First-principles data

TM predicts that C11b PdTi2 (remark: doubtful: it includes the strain energy of another functional's geometry) has a ΔEf of -0.4 eV/atom. HSE12 gives the (10-11) surface of RhPt2Ga2 intermetallic [P-3m1] (d_slab = 8.8 Å) a D(E) averaged from about 0.2 eV below to about 0.2 eV above EF of 0.274 states/eV per atom. HSEsol gives a neutral O vacancy (2-fold site) in a sheet of CuSO4 (24-atom cell) (remark: doubtful) an E_vac − E_CBM of 6.1 eV. HSE03 gives a two-dimensional (2D) nanosheet of ReMo4S8Se2 [Cm] (2-layer slab) (remark: doubtful: the average over energy may be far from the value at the Fermi level itself, and can even change the other way) a D(E) averaged from about 0.2 eV below to about 0.2 eV above EF of 0.367 states/eV per atom. LDA predicts that V_Ti^0 (next to 12 Al) in Ti3CoAl8 intermetallic [P2/m] (24-atom simulation cell, with respect to the elemental phases) (remark: doubtful: it includes the strain energy of another functional's geometry) has an E_f of 2.4 eV. LDA gives S_O (site 2 of 2) in silver cadmium bismuth oxide (Ag3Cd2BiO6) [C2/m] (sublattice concentration 1/18) (remark: doubtful: the average over energy may be far from the value at the Fermi level itself, and can even change the other way) a D(E) averaged from about 0.4 eV below to about 0.4 eV above EF of 0.274 states/eV per atom. HSE predicts that Ge_O (site 2 of 3) in barium niobium oxide (BaNb2O6) [Pbam] (sublattice concentration 1/24) has an energy of substitution of 8.0 eV. MACE-MPA-0 (machine-learned potential) gives a neutral V vacancy (site 1 of 2) in TaNb5V2C4 [Pm] (24-atom cell, from the pure elements) an E_f of 3.9 eV. r²SCAN gives the (1 0 0) surface of Ruddlesden-Popper ZrBa2O4 [I4/mmm] (d_slab = 6.3 Å) a surface energy of 1.0 J/m2. SevenNet-0 (machine-learned potential) gives S_Te^0 (site 2 of 5) in Cd5MgSTe5 [P3m1] (36-atom simulation cell, with respect to the elemental phases) an E_f of -0.3 eV. PET-OMAD-S (machine-learned potential) gives MgLaPt4Al2 intermetallic [R-3m] (remark: without LO-TO splitting) a highest Γ-point phonon frequency of 376 1/cm. r²SCAN gives the (1 1 0) surface of ZrV4Ru5 intermetallic [P4/mmm] (d_slab = 6.3 Å) a D(E) averaged from about 0.2 eV below to about 0.2 eV above EF of 0.859 states/eV per atom. GGA-PBEsol predicts that a neutral O vacancy (site 2 of 2) in Ti6C2NO3 [C2/m] (36-atom cell) has a D(E) averaged from about 0.4 eV below to about 0.4 eV above EF of 0.425 states/eV per atom. GGA-PBEsol predicts that olivine CoPO4 (remark: not the ground state; doubtful: the moment doesn't fit the electron count, so bands are partly filled on this k-mesh) has a highest spin magnetic moment among all atomic sites of 2.862 μB. Experiment gives it an ordered moment of 3.1 μB (for Co, neutron powder diffraction). optB88-vdW gives W_Ti in half-Heusler PtTiGe [F-43m] (sublattice concentration 1/8) (remark: doubtful: the moment doesn't fit the electron count, so bands are partly filled on this k-mesh) a total magnetic moment per cell of 1.665 μB and a highest spin magnetic moment among all atomic sites of 0.756 μB. SCAN+rVV10 predicts that titanium vanadium nitride (TiVN) [P4/nmm] has a D(E) averaged from about 0.4 eV below to about 0.4 eV above EF of 0.459 states/eV per atom.